DFT results

compound & space group & case & measured & functional & result \\
\hline
Cl2 Pt1 Te1 & P2$_{1}$/m & - & - & GW (G₀W₀@PBE) & calculated E$_{g}$^dir 2.551 eV \\
Pb4 S3 Se2 Zn1 & I4mm & - & - & HSE & calculated E$_{g}$^dir 1.477 eV; directionally averaged hole effective mass (harmonic mean) 0.693 mₑ \\
As1 K1 P2 Zn4 & P4/mmm & in the RbZn$_{4}$P$_{2}$As lattice & - & HSE & calculated E$_{g}$^dir 1.026 eV \\
La2 Mg1 O6 Ti1 & C2/m & ε_[001] = +1.2%, uniaxial & - & HSE & calculated E$_{g}$^dir 4.950 eV \\
Ba1 O6 Sr2 Zn3 & C2 & P = 1.5 GPa & - & BEEF-vdW & calculated E$_{g}$^dir 2.334 eV \\
Ca3 S8 Sn1 Sr3 & R-3m & ε_[11-20] = -3%, uniaxial & - & HSE & calculated E$_{g}$^dir 1.978 eV \\
AgHS & Aem2 & - & - & HSE06+D3 & calculated E$_{g}$^dir 3.603 eV \\
Ga2 Po1 S4 & I4/m & biaxial ε$_{∥}$ = +1.2%, (001) plane & - & RS-DDH & calculated E$_{g}$^dir 2.952 eV \\
Zn2MgO3 & P-3m1 & - & Zn2MgO3 (alloy, P63mc): band gap = 3.99 eV (film, optical transmission) & GGA-PBEsol & calculated E$_{g}$^dir 1.899 eV \\
Cu2 I4 Zn1 & I-42m & ε_[100] = +2%, uniaxial & Cu2 I4 Zn1 (I-42m): band gap = 3.1 eV (film, optical absorption) & HSE & calculated E$_{g}$^dir 3.086 eV \\
ordered In$_{0.5}$Al$_{0.5}$As$_{0.5}$Sb$_{0.5}$ & Pmm2 & P = 1 GPa & - & M06-SX & calculated E$_{g}$^dir 0.965 eV \\
ordered RbLiSe$_{0.5}$Te$_{0.5}$ & P4mm & in the K$_{2}$Li$_{2}$SeTe lattice & - & HSE & calculated E$_{g}$^dir 3.433 eV \\
Cs$_{3}$Bi$_{2}$Br$_{9}$ perovskite & - & - & band gap = 2.59 eV (undoped) & evGW0@r2SCAN & calculated E$_{g}$^dir 4.361 eV \\
CsLiSe & P4/nmm & - & - & HSE & calculated E$_{g}$^dir 3.366 eV \\
Na3 P1 S3 & R3m & - & - & evGW0@r2SCAN & calculated E$_{g}$^dir 4.541 eV \\
S5 Se1 Sn1 Ti2 & P3m1 & - & - & HSE & calculated E$_{g}$^dir 0.508 eV \\